Within GGA-PBEsol, ordered AlP0.2As0.8 (R3m, No. 160) ((0001) in-plane biaxial strain of +0.5%) is found to have a static dielectric constant of 11.4.
trigonal Se (P3221) (-3.6% biaxial strain in the (10-10) plane) was studied in PBE+D3(BJ) (remark: doubtful), where its static dielectric constant equals 24.8. As measured, unstrained Se (trigonal, P3121) has a static permittivity of 8.5.
CsCl-type rubidium iodide was studied in GGA-PBE, where its static dielectric constant equals 9.6. Experimentally, RbI (Fm-3m) has a static permittivity of 4.955 (300 K).
ZrTiN2Cl2 (Pmm2, No. 25) was studied in PBE+D3(BJ) (remark: doubtful), where its static dielectric constant equals 55.4.
BIBO (BIBO) (uniaxial strain ε = -0.8% along [001]) was studied in GGA-PBEsol, where its static dielectric constant equals 8.5. Experimentally, unstrained BiB3O6 (α, C2) has a static permittivity of 12 (single crystal, 298 K, eps11 component, constant stress, impedance method).
WSSe (P-3m1, No. 164) (uniaxial strain ε = -1.5% along [11-20]) was studied in PBE+D3(BJ), where its static dielectric constant equals 12.5.
Within GGA-PBEsol, GaAlN2 (P3m1) (+1% uniaxial strain along [0001]) is found to have a static dielectric constant of 9.5.
Within GGA-PBEsol, Cs2SrV4O12 (P4/mmm, No. 123) (P = 3 GPa) is found to have a static dielectric constant of 7.7.
MgZnO2 (R-3m) (-1% uniaxial strain along [0001]) was studied in GGA-PBEsol, where its static dielectric constant equals 15.9.
zinc-blende aluminium arsenide was studied in GGA-PBE, where its static dielectric constant equals 11.6. Experimentally, it has a static permittivity of 10.06 (zincblende).
ScAlO3 (scandium orthoaluminate) (C2/m, No. 12) ((001) in-plane biaxial strain of +1.6%) was studied in GGA-PBEsol, where its static dielectric constant equals 12.5.
Within GGA-PBEsol, ZrO2 (P42/nmc) (+0.8% uniaxial strain along [100]) is found to have a static dielectric constant of 55.1. Measurements on unstrained ZrO2 (tetragonal, P42/nmc) find a static permittivity of 26 (ceramic, 298 K, at 100 kHz).
Within GGA-PBEsol, InGaAlP3 (P3m1, No. 156) (remark: doubtful) is found to have a static dielectric constant of 12.4.
GaAl2N3 (Immm, No. 71) ((001) in-plane biaxial strain of -2%) was studied in GGA-PBE, where its static dielectric constant equals 24.7.
NaHF2 (sodium acid fluoride) (R-3m, No. 166) was studied in PBE+D4, where its static dielectric constant equals 4.8.
Within GGA-PBE, Sr2GaTaO6 (strontium gallium tantalate) (I4/m, No. 87) is found to have a static dielectric constant of 30.8. When Sr2GaTaO6 (complex perovskite) is measured, the static permittivity is 27 (at microwave frequency).
Within GGA-PBEsol, Cs2ClBr (P4/mmm) is found to have a static dielectric constant of 9.1.
Within PBE+D3(BJ), hexagonal H2CdO2 (uniaxial strain ε = -1% along [0001]) is found to have a static dielectric constant of 8.1.
Within GGA-PBE, matlockite-type BaFI (uniaxial strain ε = -1.5% along [110]) is found to have a static dielectric constant of 9.5. In experiments on unstrained BaFI (P4/nmm), the static permittivity is 8.8.
Within GGA-PBE, HfSiC2 (P63mc) (remark: doubtful) is found to have a static dielectric constant of 16.3.
Within LDA, rhombohedral LaAlO3 (R-3c) (+3% biaxial strain in the (11-20) plane) is found to have a static dielectric constant of 30.2. Experiment gives unstrained LaAlO3 (rhombohedral perovskite, R-3c) a static permittivity of 23.4 (ceramic, 298 K, microwave frequency).
cubic aluminum monophosphide (lattice parameters set to GaP values) was studied in LDA, where its static dielectric constant equals 10.3. Experiment gives unstrained AlP (F-43m) a static permittivity of 9.8 (300 K).
Within GGA-PBEsol, In2GaAlP4 (Cm) (-1% biaxial strain in the (001) plane) (remark: doubtful) is found to have a static dielectric constant of 12.7.
Within GGA-PBE, LaF3 (Pm-3m) is found to have a static dielectric constant of 7.3. In the lab, LaF3 (hexagonal, P-3c1) shows a static permittivity of 13.
Within PBE+D3(BJ), O1-nickel(IV) oxide ((0001) in-plane biaxial strain of +1.5%, no out-of-plane cell relaxation) (remark: doubtful) is found to have a static dielectric constant of 16.4.
CuAu-ordered In0.5Ga0.5P ((001) in-plane biaxial strain of -1.5%) was studied in GGA-PBE (remark: doubtful), where its static dielectric constant equals 14.1.
ordered Ge0.75Si0.25O2 (Cmmm, No. 65) ((001) in-plane biaxial strain of +3%, no out-of-plane cell relaxation) was studied in GGA-PBEsol, where its static dielectric constant equals 17.8.
anatase hafnium(IV) oxide was studied in GGA-PBEsol, where its static dielectric constant equals 12.8. Experiment gives HfO2 (phase not stated) a static permittivity of 25 (gate dielectric).
Within GGA-PBE, AlBNP (P3m1) is found to have a static dielectric constant of 10.3.
YScInN3 (P3m1) was studied in GGA-PBE, where its static dielectric constant equals 51.6.
CdSc2S4 (I-4, No. 82) was studied in GGA-PBE, where its static dielectric constant equals 9.0.
Within GGA-PBEsol, hexagonal delafossite copper scandium oxide is found to have a static dielectric constant of 13.5.